Simulation summary

GGA-PBEsol predicts that Al5 Co1 Ir4 (P4/mmm) (biaxially strained by -1.2% in the (001) plane) (remark: doubtful: two programs disagree under PBEsol) has a largest spin moment on one atom of 0.000 μB.
LDA predicts that Cl12 Ni1 Ta2 (P-1) ([100] axis strained by -3.6%, remaining dimensions unchanged) has a largest spin moment on one atom of 1.337 μB.
GGA-PBEsol predicts that double perovskite Sr<sub>2</sub>CrSbO<sub>6</sub> (C2/m) (spin spiral with a rotation angle of 120°) has a largest spin moment on one atom of 2.692 μB and an energy relative to the parallel start of 16.40 meV per Cr atom. When Sr2CrSbO6 (P-1) is measured, the ordered moment is 2.368 μB (for Cr, 2 K, neutron powder diffraction).
HSE gives Ti4VSe8 (C2/m) a largest spin moment on one atom of 2.226 μB.